Simulation summary

PBE+D3(BJ) run on ordered NbSe0.5Te1.5 in P3m1, No. 156 finished: volume = 24.4 Å³ per atom
GGA-PBEsol run on cubic strontium nickel tungstate, under biaxial strain of -0.8% in the (111) plane finished: volume = 11.9 Å³ per atom; vs experimental value: unstrained Sr2NiWO6 (I4/m): volume 12.22 Å³/atom (diffraction)
PET-OMAD-S (machine-learned potential) run on ordered Na0.5Li0.5Ta0.5Nb0.5O3 in R3, No. 146, under biaxial strain of -1.5% in the (11-20) plane finished: volume = 11.1 Å³ per atom
GGA-PBEsol run on zinc-blende gallium arsenide in F-43m, No. 216, under biaxial strain of +1% in the (110) plane finished: volume = 23.0 Å³ per atom; vs experimental value: unstrained GaAs (F-43m): volume 22.59 Å³/atom (diffraction)
GGA-PBE run on SnSiN2O in Cc, No. 9 finished: volume = 15.3 Å³ per atom
PET-OMAD-S (machine-learned potential) run on Ge3Sb4 in Fd-3m finished: volume = 28.1 Å³ per atom
SevenNet-0 (machine-learned potential) run on Sc4AlN5 in Immm finished: volume = 10.9 Å³ per atom
GGA-PBE run on BaCo4In2Ge4 in I-42m, No. 121 finished: volume = 17.6 Å³ per atom